Computed values

HSE06@PBE predicts that Ta2O5 (Pmmn) has a calculated electronic band gap of 4.1 eV. In experiments on Ta2O5 (phase not stated), the band gap is 3.9 eV.
SevenNet-l3i5 (machine-learned potential) gives NaLiTaNbO6 (R3) a Debye temperature from elastic wave velocities of 422.1 K.
GGA-PBEsol gives the Nb2MoSi6 (001) surface (C222) (19.6 Å film) an electronic DOS in a window of about ±0.2 eV centered on the Fermi energy of 0.504 states/eV per atom.
PBE+D3(BJ) gives zinc-blende GaP (F-43m) a volume of 21 Å³/atom. In the lab, it shows a volume of 20.24 Å³/atom (diffraction).
HSE06@PBE gives a sheet of β-GaTe (3 layers) a calculated electronic band gap of 1.0 eV. In experiments on GaTe (P63/mmc), the smallest direct gap is 1.45 eV (film, optical transmission).
GGA-PBEsol gives Ni2B (I4/mcm) an electronic DOS in a window of about ±0.4 eV centered on the Fermi energy of 0.614 states/eV per atom.
SevenNet-l3i5 (machine-learned potential) gives the (0001) surface of Cu3Sn (P63/mmc) (8.5 Å film) a surface energy of 0.9 J/m^2.
GGA-PBE gives the (110) surface of Fe2PtNi (Pmmm) (4.2 Å film) (remark: doubtful: it includes the strain energy of another functional's geometry) a surface energy of 2.1 J/m^2.
PBE+D3(BJ) predicts that a sheet of ordered W0.75Mo0.25S2 (Cm) (2 layers) has a mean nearest-neighbour distance of 2.406 angstrom, a distance between the outermost atomic planes of 9.199 angstrom and a mean interlayer d-spacing of 6.053 angstrom.
r²SCAN predicts that PbCdSeTe (R3m) has an a-axis lattice constant of 4.329 angstrom, a unit-cell edge length c of 21.20 angstrom, a crystallographic density Dx of 7.618 g/cm³, a mean nearest-neighbour distance of 2.987 angstrom and a minimum distance between any two atoms of 2.898 angstrom.
GGA-PBEsol predicts that the Zn2GeO4 (110) surface (I-42d) (12.6 Å film) has a surface energy of 0.9 J/m^2.
r2SCAN+rVV10 gives Co3B (Pnma) an electronic DOS in a window of about ±0.4 eV centered on the Fermi energy of 0.804 states/eV per atom, a near-EF spin polarization of -63.18 % and a maximum local spin moment of 1.481 Bohr magnetons. When it is measured, the ordered moment is 1.116 μB (for Co, saturation magnetization).
GGA-PBEsol predicts that RuPtCu2Al8 (C222) has an electronic DOS in a window of about ±0.4 eV centered on the Fermi energy of 0.424 states/eV per atom.
GGA-PBEsol gives the ordered Mg0.6Cd0.4O (010) surface (Immm) (8.9 Å film) an ionization energy of 5.1 eV.
rev-vdW-DF2 predicts that a neutral W-on-Te antisite (site 1 of 4) in W3MoSe4Te4 (P3m1) (36-atom cell) (remark: doubtful) has a total spin moment per cell of 0.380 Bohr magnetons and a maximum local spin moment of 0.105 Bohr magnetons.
GGA-PBEsol gives a (001) film of Ag (about 10 Å thick, with Ti for the outermost Ag) a net magnetic moment μ of 0.5 μB per atom.
rev-vdW-DF2 gives a sheet of LiFeI4 (C2/m) (1 layer) a net magnetic moment μ of 0.7 μB per atom.
GGA-PBEsol predicts that ordered Ge0.375Si0.625 (Pm) has an a-axis lattice constant of 6.764 angstrom, a b-axis length of 3.909 angstrom, a unit-cell edge length c of 6.767 angstrom and an interaxial angle β in the conventional cell of 109.4 deg.
rVV10 gives Cr substituting for Mo (site 3 of 3) in WMo3SeTe7 (P3m1) (1 in 12) a substitution energy E_sub of 0.7 eV.
r2SCAN+rVV10 gives B on the N site (B_N) (next to 4 Nb and 2 Ta) in ordered Ta0.25Nb0.75N (Fmm2) (25% B) an electronic DOS in a window of about ±0.4 eV centered on the Fermi energy of 0.501 states/eV per atom.
rev-vdW-DF2 gives the NiAl3 (010) surface (C2/m) (4.2 Å film) a workfunction of 4.7 eV.
LDA gives the TiS (11-20) surface (P-6m2) (9.8 Å film) an electronic DOS in a window of about ±0.2 eV centered on the Fermi energy of 0.920 states/eV per atom.
HSE gives the ordered Sc0.5Al0.5N (10-10) surface (R-3m) (5.3 Å film) a calculated electronic band gap of 1.2 eV.
GGA-PBEsol predicts that the (10-10) surface of LiC6 (P6/mmm) (14.9 Å film) has a workfunction of 5.5 eV.